{"compound": "rutile-type silicon(IV) oxide", "system": "(100) slab, 6.3 Å film", "method": "GGA-PBE", "calculated smallest direct gap [eV]": 4.560, "lab value": "bulk SiO2 (P42/mnm): optical gap = 8.75 eV (single crystal, 290 K, optical absorption threshold)"}
{"compound": "GaSbSe₂Te", "space_group": "No. 160", "system": "atomically thin sheet, 2 layers", "method": "optB88-vdW", "remark": "doubtful: it includes the strain energy of another functional's geometry", "cleavage energy [J/m²]": 0.39}
{"compound": "tetragonal strontium hafnium oxide", "method": "GGA-PBE", "density [g/cm³]": 7.504, "mean distance to the nearest neighbour [Å]": 2.194, "lattice constant a [Å]": 5.779, "lattice constant c [Å]": 8.325, "mean distance from Hf to its 6 nearest neighbours [Å]": 2.085, "lab value": "SrHfO3 (orthorhombic perovskite, Pnma): density = 7.6 g/cm³"}
{"compound": "cassiterite (tin(IV) oxide)", "system": "(100) slab, 11.9 Å film", "method": "HSEsol", "ionization energy [eV]": 9.25, "lab value": "SnO2 (P42/mnm): ionisation energy = 8.6 eV"}
{"compound": "manganese selenophosphate (MnPSe₃)", "system": "atomically thin sheet", "method": "GGA-PBEsol", "density of states within about 0.4 eV of the Fermi level [states/eV per atom]": 0.333, "spin polarisation near the Fermi level [%]": 33.78, "largest spin moment on one atom [μB]": 3.984}
{"compound": "α-quartz germanium(IV) oxide", "space_group": "No. 152", "system": "(0001) slab, 13.4 Å film", "method": "HSE06@PBE", "calculated band gap [eV]": 5.06, "lab value": "bulk GeO2 (hexagonal, quartz type, P3121): band gap = 6.6 eV"}
{"compound": "sinoite (disilicon dinitride oxide)", "system": "(010) slab, 5.5 Å film", "method": "GGA-PBE", "ionization energy [eV]": 6.36}
{"compound": "IrNi₃", "space_group": "No. 221", "method": "SevenNet-l3i5 (machine-learned potential)", "elastic Debye temperature [K]": 398.0}
{"compound": "orthorhombic barium diiodide", "space_group": "No. 62", "system": "(010) slab, 5.4 Å film", "method": "optB88-vdW", "remark": "doubtful: it includes the strain energy of another functional's geometry", "surface energy [J/m²]": 0.18}
{"compound": "CoF₁₁NaZr₂", "space_group": "No. 12", "system": "O substitutional on F (O_F) (site 5 of 5), 9.09% O", "method": "revTPSS", "calculated widest gap near the Fermi level [eV]": 2.398, "calculated gap between filled and empty levels [eV]": 0.214}
{"compound": "C₂HfSi", "space_group": "No. 160", "system": "neutral Si antisite on the Hf site (Si_Hf), 28-atom cell", "method": "GGA-PBE", "mean outward shift of the defect site's first shell of neighbours [Å]": -0.184, "largest shift of a host atom [Å]": 0.223}
{"compound": "BiSbSTe2", "space_group": "Pm", "method": "GGA-PBEsol", "formation energy [eV per atom]": -0.18}
{"compound": "CuNiRu", "space_group": "No. 107", "system": "(110) slab, 7.3 Å film", "method": "GGA-PBE", "calculated band gap [eV]": 0.00}
{"compound": "2H-copper indium oxide", "space_group": "No. 194", "system": "neutral O vacancy (V_O), 32-atom cell", "method": "GGA-PBE", "largest shift of a host atom [Å]": 0.363}
{"compound": "rock-salt caesium chloride", "system": "(001) slab, 3.4 Å film", "method": "PBE+D3", "surface energy [J/m²]": 0.22}
{"compound": "GaIn₅Se₄Te₂", "system": "atomically thin sheet", "method": "LAK", "remark": "doubtful: it includes the strain energy of another functional's geometry", "energy of mixing from In5GaSe6 and In5GaTe6 as such sheets [meV/atom]": 11.12}